DFT results

* rutile (titanium dioxide), (001) face, 5.9-Å-thick slab: PBEsol VBM depth below vacuum 6.86 eV [measured: ionisation energy = 7.36 eV (single crystal, (001) face, photoelectron spectroscopy)]
* LiBGeO4 (I-4), (100) surface, 11.4 Å film: HSE06@PBE VBM depth below vacuum 8.59 eV
* strontium nitride iodide(11-20) surface (R-3m, rhombohedral), 4.0-Å-thick slab: PBEsol VBM depth below vacuum 2.92 eV
* InAlSb2(11-20) surface (R3m, rhombohedral), 9.0-Å-thick slab: LDA VBM depth below vacuum 4.94 eV
* zinc-blende SiGe(110) surface, hydrogen-terminated film, 7.9 Å thick: PBE VBM depth below vacuum 4.62 eV
* SrCa3O4 (C2/m), (010) surface, 3.4 Å film: HSE06@PBE VBM depth below vacuum 4.83 eV
* chromium(II) bromide (C2/m, monoclinic), sheet, 1L nanosheet: LDA (remark: not the ground state) VBM depth below vacuum 4.97 eV
* TiSnO4, (010) film, ~10 Å thick ({110} of the parent tetragonal lattice): RPBE+U VBM depth below vacuum 6.98 eV
* polar orthorhombic zirconia(100) surface, 5.3-Å-thick slab: HSE06@PBE VBM depth below vacuum 8.55 eV
* SnSi2(010) surface (Imm2, orthorhombic), hydrogen-terminated film, 12.3 Å thick: BLYP VBM depth below vacuum 4.36 eV
* InGa2Al2As5(010) surface (Imm2, orthorhombic), 4.0-Å-thick slab: LDA VBM depth below vacuum 5.43 eV
* Al2TeSe, sheet: PBE+D3(BJ) (remark: doubtful) VBM depth below vacuum 5.16 eV
* NiCuO4(110) surface (Imma, orthorhombic), 7.9-Å-thick slab: r2SCAN (remark: doubtful) VBM depth below vacuum 6.66 eV
* magnesium oxide(110) surface (Fm-3m, cubic), 8.9-Å-thick slab: PBE VBM depth below vacuum 4.36 eV [measured: MgO (Fm-3m): ionisation energy = 6.7 eV (MIES)]
* alpha-cristobalite GeO2 (P41212), (100) surface, 9.9 Å film: PBE VBM depth below vacuum 8.24 eV
* InGa2As3(100) surface (I-4m2, tetragonal), 8.3-Å-thick slab: PBE VBM depth below vacuum 4.88 eV
* Cd2Sn3O8(100) surface (C2/m, monoclinic), 10.6-Å-thick slab: r2SCAN VBM depth below vacuum 6.55 eV
* In2GaSb3(11-20) surface (P3m1, trigonal), 4.5-Å-thick slab: PBEsol VBM depth below vacuum 4.84 eV
* wurtzite mercury telluride(10-10) surface, 12.0-Å-thick slab: PBEsol VBM depth below vacuum 4.88 eV [measured: HgTe (F-43m): ionisation energy = 5.5 eV (photoelectric threshold)]
* tolbachite (CuCl2) (C2/m), sheet, 1 layer: r2SCAN+D3(BJ) VBM depth below vacuum 7.09 eV
* MgZnO2(11-20) surface (R3m, rhombohedral), 4.8-Å-thick slab: AM05 VBM depth below vacuum 5.26 eV
* rock-salt CaSe (Fm-3m), (110) surface, 4.2 Å film: LDA VBM depth below vacuum 5.14 eV
* Sn2SeS3, sheet: r2SCAN VBM depth below vacuum 6.84 eV
* BaZnAsF(100) surface (P4/nmm, tetragonal), 6.3-Å-thick slab: PBEsol VBM depth below vacuum 3.50 eV